Computed values

compound; space group; system; theory; remark; result; experimental value
MnFe₃; P4/mmm, tetragonal; -; MS-B86bl; -; net moment 1.84 μB per atom; -
LaOsGe₃; I4mm, tetragonal; germanium-site tin (6-fold site), 3.7% Sn-doped; DFT-r2SCAN; -; "lattice constant a 4.464 Å; lattice constant c 10.22 Å; mean distance from the doped site to its 2 nearest neighbours 2.596 Å; change in volume per atom 1.017 %"; -
NiFe; P4/nmm, tetragonal; (100) surface, d_slab = 6.1 Å; DFT-r2SCAN; doubtful: it includes the strain energy of another functional's geometry; surface energy 2.49 J/m²; -
LaCoPoO₆; P312, trigonal; (112̄0) surface, d_slab = 5.2 Å; vdW-DF2; doubtful: it includes the strain energy of another functional's geometry; surface energy 0.52 J/m²; -
TiNbGaAl; Pmmm, orthorhombic; titanium-site manganese, on 1 of 8 sublattice sites; DFT-PBEsol; -; "density of states within about 0.4 eV of the Fermi level 0.589 states/eV per atom; spin polarisation near the Fermi level 4.15 %; net spin moment of the cell 2.305 μB; largest spin moment on one atom 2.736 μB"; -
YPt₄Ga₂Al; R3̄m, rhombohedral; aluminum-site silicon, on 1 of 4 sublattice sites; PET-OMat-S (machine-learned potential); -; substitution energy 0.82 eV; -
YSc₂N₃; Pmmn, orthorhombic; (100) surface, d_slab = 4.9 Å; HISS; -; calculated band gap 0.53 eV; -
PH₄Br (phosphonium bromide); P4/nmm, tetragonal; -; r2SCAN+D3(BJ); -; hole mass (harmonic mean over directions) 2.388 m_e; -
Ti₆InGaSe; F4̄3m, cubic; -; TM; doubtful: the gap is so narrow that the bands may be inverted; mean electron mass 0.97 electron masses; -
In₂Sb₄Se₄Te₅; -; antimony-site germanium (site 3 of 4) in a sheet, 12.5% Ge-doped; optB88-vdW; doubtful; work function 5.32 eV; -
BaPd₄Ge₄; I4/m, tetragonal; (001) surface, d_slab = 4.8 Å; DFT-r2SCAN; -; work function 4.66 eV; -
ZnMoO₄ (zinc molybdate); C2/m, monoclinic; -; DFT-HSE06; -; "calculated widest gap near the Fermi level 5.145 eV; calculated gap between filled and empty levels 5.145 eV"; ZnMoO4 (P2/c): optical gap = 3.17 eV (at an unstated temperature, by optical absorption, on a powder of microcrystals)